First-principles data

Calculations on rhombohedral Al4InPAs4 [No. 160] (uniaxial strain ε = +0.75% along [0001]) with r2SCAN yield an energy relative to the unstrained cell of 0.550 meV/atom and a uniaxial stress, positive in tension of 1.004 GPa.

With vdW-DF2, we obtain for monoclinic Cd2MgSeSTe [No. 8] a mean electron effective mass of 0.10 m_e.

Calculations on NaCl-type barium oxide (under biaxial strain of -1% in the (001) plane) with DD-r2SCANH yield a calculated smallest direct gap of 4.078 eV. Measurements on unstrained BaO (NaCl type, Fm-3m) find a smallest direct gap of 3.98 eV (single crystal, 2 K, direct gap at X point).

Calculations on rock-salt gallium nitride (uniaxial strain ε = -2% along [001]) with PET-OMAD-S (machine-learned potential) yield a volume of 9.4 Å³/atom. Measurements on unstrained GaN (P63mc) find a volume of 11.52 Å³/atom (diffraction).

Calculations on monoclinic RuWSiGe3 [No. 8] with rev-vdW-DF2 (remark: doubtful: it includes the strain energy of another functional's geometry) yield a formation energy of -0.01 eV/atom.

With r2SCAN+rVV10, we obtain for cubic RuV2Ta [No. 216] a density of states within about 0.2 eV of the Fermi level of 0.618 states/eV per atom, a mean Fermi velocity of 4.511 10⁵ m/s, a Drude plasma energy (mean over directions) of 5.490 eV and a resistivity times mean free path, ρλ (mean over directions) of 9.267 10⁻¹⁶ Ω m².

With PET-OMat-S (machine-learned potential), we obtain for α-bismuth (under biaxial strain of +0.8% in the (11-20) plane) a volume of 37.0 Å³/atom. In the lab, unstrained Bi (R-3m) shows a volume of 35.38 Å³/atom (diffraction).

Calculations on SnBi2S2Te2 [R3m] with r2SCAN-L (remark: doubtful: the gap is so narrow that the bands may be crossed or inverted) yield a calculated band gap of 0.11 eV.

With HISS, we obtain for BaAl2PbO6 [R-3] a volume of 14.5 Å³/atom.

Calculations on SnSb2S2Te2 [R3m] (+2.4% uniaxial strain along [1-100]) with rVV10 yield a volume of 29.8 Å³/atom.

Calculations on rhombohedral GeSbSe3 [No. 160] (at the lattice parameters of GeSbTe3) with HSE03+SOC yield a calculated band gap of 0.00 eV.

With PBEsol, we obtain for tetragonal NiPtCo2 [No. 139] (-3% equibiaxial strain in (100), other strain components zero) (remark: without LO-TO splitting) a highest zone-center phonon frequency of 288 cm-1.

With PBEsol, we obtain for hexagonal HgSrO2 [No. 194] (at the lattice parameters of CaHgO2) a lowest optical phonon at the zone centre (negative if imaginary) of -47.08 cm⁻¹, a mean electronic relative permittivity of 4.252 and a long-wavelength refractive index (mean over directions) of 2.062.

Calculations on LiIrBi2O6 [R3] with MACE-MPA-0 (machine-learned potential) yield a shear modulus (Hill average) of 27.06 GPa, a Young's modulus (Hill average) of 65.98 GPa, an elastic constant C11 of 113.0 GPa, an elastic constant C12 of 56.11 GPa, an elastic constant C13 of 12.22 GPa and an elastic constant C33 of 37.66 GPa.

With r2SCAN, we obtain for trigonal Ni2TaAs2 [No. 164] a volume of 15.1 Å³/atom.

With r2SCAN, we obtain for Ba3SrTa2O9 [P-3m1] (+2% biaxial strain in the (0001) plane, other dimensions held) a lowest optical phonon at the zone centre (negative if imaginary) of -76.29 cm⁻¹, a mean electronic relative permittivity of 4.042, a long-wavelength refractive index (mean over directions) of 2.010 and a birefringence (extraordinary less ordinary index) of -0.068.